Task: estimate the optB88-vdW//rev-vdW-DF2 result for Cp adsorbed on Al/Rh-terminated RhAl(110) (remark: the same calculation in rev-vdW-DF2 missed its lab check).
Answer: formation energy (against CH4(g) and H2(g)) 4.94 eV

Task: estimate the RPBE//rev-vdW-DF2 result for the dissociation of adsorbed CNH into adsorbed CN and H on the Al/Co-terminated CoAl(110) surface.
Answer: activation barrier from the adsorbed reactant 0.62 eV

Task: estimate the DFT (r2SCAN) result for Ta at the (11-24)[1-100] symmetric tilt grain boundary of hcp Ru (1 solute atom per 0.65 nm²) (remark: only its sign was checked against measurements; the host has moments that may be an artifact).
Answer: Rice-Wang change in the work of separation per solute atom (negative if embrittling) (solute at its most stable site on either fracture surface) 0.00 eV and change in the work of separation per area (solute at its most stable site on either fracture surface) 0.00 J/m²

Task: estimate the optB88-vdW on rev-vdW-DF2 geometries result for an ordered monolayer of the thiol C2H6S (R-SH → RS* + ½ H2, R = ethyl) on bare Cu(111) surface (packing density 3.64 molecules/nm², 1 per supercell) (remark: not checked against measurements; without the metal adatoms that real thiolates bind).
Answer: reaction energy per molecule (from the uncoated surface and the gas, negative if favourable) -1.21 eV

Q: What does r²SCAN+rVV10 give for Sc-doped tetragonal (P42/nmc) Hf0.75Zr0.25O2 with Sc on 6.25% of cation sites and compensating vacancies on 1.56% of O sites (fully relaxed Hf23Zr7Sc2O63 supercell, one special quasi-random structure)?
A: The density is 9.208 g/cm³ and the effective polar phonon frequency is 172 cm-1.

Task: estimate the r²SCAN on HSE06 geometries result for interstitial Ru in diamond cubic Si (Fd-3m) (charge -1, spin 1/2, about D2d symmetry).
Answer: net spin on all the Ru atoms 0.58 electrons and net spin on all the Si atoms 0.42 electrons

Task: estimate the B3LYP-D4/C-PCM with no outer waters result for [Cu(C2O4)(H2O)]- in aqueous media (distorted T-shaped, singlet, ligand bound by 2 carboxyl O; ligand, in any protonation state: oxalate).
Answer: O-H bond length of the most positive H 0.972 Å, zero-point energy 130.4 kJ/mol and coordination number of Cu 3

Q: What does DFT (r2SCAN) give for WSi2 (tungsten silicide) (I4/mmm, tetragonal) (C11b structure, uniaxial compression along [100], all other stress components relaxed)?
A: The distance between the Si-Si neighbours that the load stretches most (at 10% compressive strain) is 2.638 Å.

Q: What does HSE06 on r²SCAN geometries give for an In atom (bonded to 5 O and 1 H; to 6 O without the defect; 1.84 Å from the defect) at an O vacancy holding one H (charge -1; as H on metal; the missing O was bonded to 1 In and 2 Ga; nearest metals Zn at 1.7 Å, In at 1.8 Å, In at 2.3 Å, In at 2.4 Å and Ga at 3.5 Å) in a-InGaZnO (In:Ga:Zn = 4:1:1) (remark: such values missed their lab check, which had only other elements; a learned potential made the glass; metals trap two of the electrons, and in HSE06 such forms are almost never as stable as charge +1)?
A: The quadrupole coupling C_Q of ¹¹⁵In is -59 MHz.

Task: estimate the r²SCAN+rVV10 on rescaled rev-vdW-DF2 geometries result for Br in place of one Ir atom in the top plane of the stepped Ir(211) surface (Br relaxes off the site) (remark: the same calculation in rev-vdW-DF2 missed its lab check on pure metals).
Answer: substitution energy (Br taken from gaseous HBr minus ½ H2, Ir returned to solid Ir) -1.46 eV and segregation energy (from the like site 4.6 Å deep, negative if this site is favored) -6.73 eV

Task: estimate the DFT-PBEsol result for Heusler Ni2HfAl.
Answer: lattice constant a 6.0226 Å
Measurements on it find a = 6.08 Å.

Q: What does DFT (r2SCAN) give for a Ga atom (bonded to 4 O; 3.26 Å from the defect) at an O vacancy holding one H (charge +1; as H on metal; the missing O was bonded to 1 In, 1 Ga and 2 Zn; nearest metals Ga at 1.9 Å, Zn at 2.4 Å, Zn at 2.5 Å, In at 2.8 Å and Ga at 3.3 Å) in amorphous InGaZnO4 (cooled at 270 K/ps) (remark: such values missed their lab check; a learned potential made the glass)?
A: The quadrupole coupling C_Q of ⁷¹Ga is -9.6 MHz and the field-gradient asymmetry η is 0.37.

Q: What does ωB97X-D3(BJ) give for the transition state of the gas-phase reaction Si(OCH3)3(CH2CH2CH3) + cyclo[NHSiH2NHSiH2] → Si(OCH3)2(CH2CH2CH3)(cyclo[NSiH2NHSiH2]) + CH3OH (singlet path; second reactant: a molecular model of a silazane ring of two Si; surface modeled: silicon nitride)?
A: The Si-O distance (breaking bond) is 1.95 Å, the Si-O Mayer bond order (breaking bond) is 0.69, the H-N distance (breaking bond) is 1.23 Å, the H-N Mayer bond order (breaking bond) is 0.46, the Si-N distance (forming bond) is 1.85 Å and the Si-N Mayer bond order (forming bond) is 0.82.

Q: What does transition-state theory on HSE06-D3(BJ)//r²SCAN+rVV10 give for the reaction N-H* + Mo(C6H6)2 → N-Mo(C6H6)(C6H6·H)* on β-Si3N4(0001) with 6.0 OH and 6.0 NH per nm² (1.50 nm² cell, gas at 10 Pa) (remark: r2SCAN+rVV10 missed its lab check on sticking probabilities; a higher saddle may lie on the way; a lower path may exist; a structure isn't fully relaxed; from a constrained structure, not a true saddle; its electronic state is in doubt; the path runs on past a lower product; the path was followed in a higher electronic state; the product can fall back, so it assumes a further step that takes 1 s; the saddle may be that of another motion; the slab has a lower form; with estimated vibrations)?
A: The log10 of the net rate per site in s⁻¹, ignoring competing reactions (150 °C) is -33.9, the log10 of the net rate per site in s⁻¹, ignoring competing reactions (250 °C) is -30.1, the log10 of the net rate per site in s⁻¹, ignoring competing reactions (350 °C) is -27.4 and the log10 of the net rate per site in s⁻¹, ignoring competing reactions (450 °C) is -25.5.

Q: What does r²SCAN-D4//ωB97X-D3(BJ) give for gaseous MnI(CO)4⁺ (sextet, cation of: tetracarbonyliodomanganese) (remark: a ground state's spin is unsure)?
A: The electronic energy of the quartet relative to the sextet is -0.66 eV.

Q: What does CCSD(T)//ωB97X-D3(BJ) give for the gas-phase dissociation NEtMe → CH3CH2NCH2 + H (parent molecule: ethylmethylaminyl radical) (remark: not checked against measurements)?
A: The bond dissociation energy at 0 K is 1.41 eV.